formula  space group  case  functional  remark  highest zone-center phonon [cm⁻¹]  lab value
CuAu-ordered InGaSb₂  P4̄m2  +1% (001) biaxial strain, out-of-plane dimension fixed  PBE+D3(BJ)  without LO-TO splitting  193  -
CrB-type CaSi  Cmcm  at 8 GPa  PBE  without LO-TO splitting  426  CaSi (Cmcm): highest zone-centre phonon = 355.9 cm⁻¹ (film, micro-Raman at room temperature)
graphite (C)  P6₃/mmc  (0001) plane strained biaxially by +3%  rVV10  without LO-TO splitting  1330  unstrained C (graphite, P63/mmc): highest zone-centre phonon = 1587 cm⁻¹ (single crystal, E1u mode, infrared-active)
alpha-Rh₂O₃  -  (0001) plane strained biaxially by +3%  PBE  without LO-TO splitting  555  -
cubic perovskite SrTiO₃  -  +1% uniaxial strain parallel to [111]  rev-vdW-DF2  without LO-TO splitting  509  unstrained SrTiO3 (cubic perovskite, Pm-3m): highest zone-centre phonon = 546.1 cm⁻¹ (single crystal, 300 K, FTIR reflectivity)
AgAl₅S₈  F4̄3m  -  PBE  without LO-TO splitting  455  -
SnS₂  Fd3̄m  -  PBEsol  without LO-TO splitting  315  SnS2 (P-3m1): highest zone-centre phonon = 339 cm⁻¹ (single crystal, room-temperature far-infrared reflectivity)
B2 RuSi  -  -  PBEsol  without LO-TO splitting  238  -
rutile SnO₂  -  +2% (001) biaxial strain, out-of-plane dimension fixed  rigid-ion Morse (force field)  without LO-TO splitting  801  unstrained SnO2 (rutile, P42/mnm): highest zone-centre phonon = 779.2 cm⁻¹ (powder, Raman)
SrSnS₃  P6₃mc  -  MACE-MPA-0 (machine-learned potential)  without LO-TO splitting  329  -
NaAlS₂  I4₁/amd  -  PBEsol  without LO-TO splitting  470  -
Al₂S₃  R3̄c  -  PBE  without LO-TO splitting  395  -
Al₃As₂Sb  P3m1  -  LDA  without LO-TO splitting  375  -
CoCl₂  -  two-dimensional structure, in-plane ε_xx = ε_yy = +2.4%  r2SCAN  without LO-TO splitting  251  -
Sc₃InAl₂N₆  P4mm  (001) plane strained biaxially by -0.8%  PET-MAD-S 1.6 (machine-learned potential)  without LO-TO splitting  806  -
ScBiSe₂Te  -  two-dimensional structure  LDA  without LO-TO splitting  257  -
HfZrSi₂O₈  C222  -  PET-OMAD-S (machine-learned potential)  without LO-TO splitting  887  HfZrSi2O8 (alloy, I41/amd): highest zone-centre phonon = 1014 cm⁻¹ (Raman spectroscopy)
GeSi3  P3m1  +1.2% biaxial strain in the (0001) plane  PBEsol  without LO-TO splitting  478  Si0.75Ge0.25 (diamond-type random alloy, Fd-3m): highest zone-centre phonon = 502 cm⁻¹ (film, 300 K, Raman scattering)
AgCl  P63mc  -  MACE-MPA-0+D3(BJ) (machine-learned potential)  without LO-TO splitting  217  AgCl (Fm-3m): highest zone-centre phonon = 105 cm⁻¹ (290 K, far-infrared reflection)
PbZnS2  R-3m  -  MACE-MPA-0 (machine-learned potential)  without LO-TO splitting  258  -
Al2NP  P3m1  -  PET-OMat-S (machine-learned potential)  without LO-TO splitting  625  -
CsCl-type CsBr  Pm3̄m  (110) plane strained biaxially by +2.4%  PBE  without LO-TO splitting  58  unstrained CsBr (Pm-3m): highest zone-centre phonon = 76.39 cm⁻¹ (measured phonon dispersion)
HfZrSe₄  I4̄m2  -  rev-vdW-DF2  without LO-TO splitting  204  -
ZrWC2  P-6m2  +2% biaxial strain in the (0001) plane, other dimensions held  PET-OMat-S (machine-learned potential)  without LO-TO splitting  644  -
CdHgSe2  P-4m2  -  RPBE  without LO-TO splitting  156  -
AgLiCaS₂  I4̄m2  -  PET-OMat-S (machine-learned potential)  without LO-TO splitting  365  -
YLiOS  P3m1  -  PBE  without LO-TO splitting  485  -
PbZrO₂Se  P4/mmm  -  PBE  without LO-TO splitting  368  -
trigonal Te  -  -0.75% uniaxial strain parallel to [112̄0]  PBEsol  without LO-TO splitting  125  unstrained Te (P3221): highest zone-centre phonon = 141 cm⁻¹ (Raman at room temperature)
HgZn3S2Se2  P3m1  -  r²SCAN+D3(BJ)  without LO-TO splitting  334  -
hcp Ag  P6₃/mmc  -  optB86b-vdW  without LO-TO splitting  171  -
Al₂AsSb  R3m  (0001) plane strained biaxially by -1.5%  PBE  without LO-TO splitting  352  -